Simulation summary

At the DFT (r2SCAN) level, Ca4Ni4Pb in No. 12 shows a calculated Eg of 0.00 eV.

According to GLLB-SC, Ba2CdN2 in I4/mmm (-0.5% uniaxial strain along [110]) has a calculated Eg of 1.59 eV.

According to DD-RSH-CAM, Cs2ThBr6 in No. 225 has a calculated Eg of 7.03 eV.

At the DFT (r2SCAN) level, KBaP in No. 216 shows a calculated Eg of 1.48 eV.

According to DFT (r2SCAN), Zr3TiS8 in No. 166 (at 4 gigapascals) has a calculated Eg of 0.32 eV.

According to r2SCAN+D3(BJ), Al6Se5S in No. 156 ((0001) plane strained biaxially by +3%) has a calculated Eg of 1.34 eV.

At the HSE06+D3(BJ) level, Tl2O in No. 166 shows a calculated Eg of 1.04 eV.

According to DFT-PBEsol, Ga6IrTeSe in P-62m has a calculated Eg of 0.00 eV.

At the HSEsol level, Sc2OsAu in No. 123 shows a calculated Eg of 0.00 eV.

At the vdW-DF3-opt1 level, Cs3Rb3Bi2 in P3m1 shows a calculated Eg of 0.00 eV.

At the hybrid DFT (HSE06) level, TmMn2Ge2 in No. 139 ((110) plane strained biaxially by -1.5%) shows a calculated Eg of 0.00 eV.

At the PBEsol+DMFT level, monoclinic Na2Co2TeO6 (remark: doubtful: the cells may differ in a second way, such as a distortion that only some of them made, so their differences needn't come from the stated change) shows a calculated Eg of 2.40 eV.

According to rMGGAC, AgAlSiO4 in No. 82 has a calculated Eg of 2.82 eV.

According to DD-r2SCANH, BaSeP2O8 in C2/m has a calculated Eg of 5.53 eV.

In experiments on WSe2 (P-6m2), the optical gap is 1.74 eV (film, 1 layer, 0 K, photoluminescence of the neutral exciton). According to GW (G0W0@PBEsol), WSe2 in No. 187 has a calculated Eg of 1.73 eV.

According to mBJ, LiAgScAlS4 in I-4 has a calculated Eg of 2.74 eV.

At the DFT (r2SCAN) level, Sr3Cu2Fe2O5S2 in No. 139 ((001) plane strained biaxially by +1%) shows a calculated Eg of 0.00 eV.

According to hybrid DFT (HSE06), LuNiZn4 in No. 216 has a calculated Eg of 0.00 eV.

At the hybrid DFT (HSE06) level, Ag2InGaS4 in I-42m shows a calculated Eg of 1.56 eV.

According to hybrid DFT (HSE06), Hg5ZnSTe5 in No. 156 (lattice fixed to that of Cd5ZnSTe5) has a calculated Eg of 0.00 eV.

According to hybrid DFT (HSE06), PdNi7Ge4 in No. 164 has a calculated Eg of 0.00 eV.

According to HSEsol, CdPb4S5 in No. 139 (lattice fixed to that of CdPb4Se5) has a calculated Eg of 1.56 eV.

According to HISS, Ti4CdAu in No. 59 (remark: doubtful: it relaxed to a cell whose proportions differ from the given one's by over 8%) has a calculated Eg of 0.00 eV.

At the HSE06+D3 level, C4H5IN2O in No. 2 ((010) plane strained biaxially by -1.5%) shows a calculated Eg of 4.66 eV.